ScGa₂Al₃N₆ (scandium gallium aluminum nitride) (Cm, #8) by PET-MAD-S 1.6 (machine-learned potential) → softest optical mode frequency at q = 0 (negative if unstable) 133.4 1/cm
ordered Ga₀.₇₅Al₀.₂₅P (P-4m2, #115) by PBE → calculated E_gap 1.62 eV
Sr₂TiNbO₆ (strontium titanium niobium oxide) (P4/mmm, #123), uniaxial strain ∥ [110]: +0.8% by PBEsol → volume per atom 12.5 Å^3/atom
GeO₆Si₂ (C222, #21), uniaxial strain ∥ [100]: -0.8% by PBE → strain-induced change in total energy 0.405 meV atom⁻¹, uniaxial stress (tension positive) -0.949 GPa
Cd₂HgSSe₂ (I-4m2, #119) by revPBE+D3(BJ) (remark: doubtful: the gap is so narrow that the bands may be inverted) → hole effective mass (harmonic mean over directions) 0.084 m0
ScN (scandium nitride) (Fm-3m, #225), fixed TiN cell by PET-OMAD-S (machine-learned potential) (remark: without LO-TO splitting) → highest-frequency Γ mode without LO–TO splitting 494 1/cm; vs measured: ScN (Fm-3m): highest zone-centre phonon = 340.7 cm⁻¹ (film, spectroscopic ellipsometry)
In₂GaAlO₆ (indium gallium aluminum oxide) (Cm, #8), uniaxial strain ∥ [010]: -1% by PBEsol → calculated smallest direct gap 1.507 eV
LaYRu4P4 (C2/m) by PBE → unit cell dimension a 10.71 Å, cell length b 4.072 Å, c 8.147 Å, crystallographic density Dx 7.643 g/cm3, mean nearest-neighbor separation 2.500 Å, conventional unit-cell parameter β 112.4 deg
Zr3S4 (Cmmm), -1.5% biaxial strain in the (100) plane by PET-OMat-S (machine-learned potential) → volume per atom 19.3 Å^3/atom
LaInN2 (P4/mmm) by PBEsol+D3 → volume per atom 15.5 Å^3/atom
GeSiTi (C2/c, #15), (001) in-plane biaxial strain of +0.8% by BLYP → density of states within about 0.2 eV of the Fermi energy 0.379 states/eV per atom, strain-induced change in total energy 1.222 meV atom⁻¹, direction-averaged in-plane stress σip (positive for tension) 1.351 GPa
ordered W₀.₅Mo₀.₅Se₂ (P-6m2, #187), (0001)-plane biaxial strain: +1.5%, cell clamped out of plane by GFN1-xTB (tight binding) → effective mass of electrons 0.96 m0
CHf₄N₃ (Cmmm, #65), fixed Ti₄CN₃ cell by TPSS → density of states within about 0.2 eV of the Fermi energy 0.203 states/eV per atom
Si7C (P-43m), +0.8% biaxial strain in the (111) plane by Tersoff (force field) → volume per atom 17.2 Å^3/atom
GeO₄Zr (P-4m2, #115) by HSE06@PBE → calculated smallest direct gap 2.714 eV
Ba₂FeO₆W double perovskite (Fm-3m, #225) by PBEsol → unit cell dimension a 8.077 Å, crystallographic density Dx 7.694 g/cm3, mean nearest-neighbor separation 2.143 Å; vs measured: a = 8.135 Å (diffraction)
sphalerite-type CdTe, uniaxially strained by +3.6% along [001], zero transverse strain by PBEsol → softest optical mode frequency at q = 0 (negative if unstable) 132.6 1/cm
BaHg3 (Pm-3m) by r2SCAN (remark: without LO-TO splitting) → highest-frequency Γ mode without LO–TO splitting 84 1/cm
C₃In₅N (P6₃mc, #186) by PBEsol+D3(BJ) (remark: doubtful: it includes the strain energy of another functional's geometry) → E_f 0.76 eV per atom
NbWO4 (Cmmm) by PBE (remark: doubtful: it includes the strain energy of another functional's geometry) → E_f -2.19 eV per atom
InGaAsBi (Pmm2), on the lattice of InGaAsSb by PET-OMAD-S (machine-learned potential) → K0 57 GPa
WP (P-6m2) by RPBE → E_f -0.35 eV per atom
Fe-Co-Ni compound FeCoNi (P3m1, #156), uniaxial strain ∥ [0001]: +1.5% by r2SCAN → density of states within about 0.2 eV of the Fermi energy 0.946 states/eV per atom, average band velocity magnitude at EF 3.175 10⁵ m/s, electron spin polarization in an energy window around EF -71.75 %, highest spin moment of any atom 2.774 μB
CrSb (chromium antimonide) (P6₃/mmc, #194), external pressure of 10 GPa by PBEsol → net magnetic moment μ 1.20 μ_B/atom